Simulation summary

Within DFT (PBEsol), hexagonal ZnTe (space group P6₃mc) is found to have a computed band gap of 1.25 eV. When ZnTe (F-43m) is measured, the band gap is 2.26 eV (bulk). Within r2SCAN+D3(BJ)-ATM, cubic ordered Sn₀.₅Si₀.₅O₂ (space group F4̄3m) (remark: without LO-TO splitting) is found to have a top optical phonon of 1113 cm⁻¹. β-tin Ge (space group I4₁/amd) was studied in vdW-DF-cx, where its volume equals 19.3 Å³ per atom. In the lab, Ge (Fd-3m) shows a volume of 22.63 Å³/atom (298 K, diffraction). Within PBEsol0, cubic AlCoMnNb (space group F4̄3m) (biaxial ε∥ = -0.5%, (001) plane) (remark: doubtful: the step to a band edge, which was taken from another method's bands, may not hold here) is found to have a computed band gap of 1.92 eV. Within GFN1-xTB (tight binding), Sn3GeSi (space group R3m) (-3% biaxial strain in the (0001) plane) is found to have a volume of 28.3 Å³ per atom. Within GW (G0W0@PBE), rhombohedral ordered Sn₀.₂₅Si₀.₇₅ (space group R3m) is found to have a computed smallest direct gap of 0.913 eV. φ-In₂Ag (biaxial ε∥ = +0.8%, (001) plane) was studied in DFT (r2SCAN) (remark: doubtful: the k-mesh, or the interpolation on it, may be too coarse), where its density of states within about 0.2 eV of the Fermi level equals 0.389 states/eV per atom, its energy relative to the unstrained cell equals 1.068 meV/atom and its mean in-plane stress, positive in tension equals 0.613 GPa. hexagonal CuNiMg₂ (space group P6₃mc) was studied in DFT (PBE), where its largest spin moment on one atom equals 0.000 μB.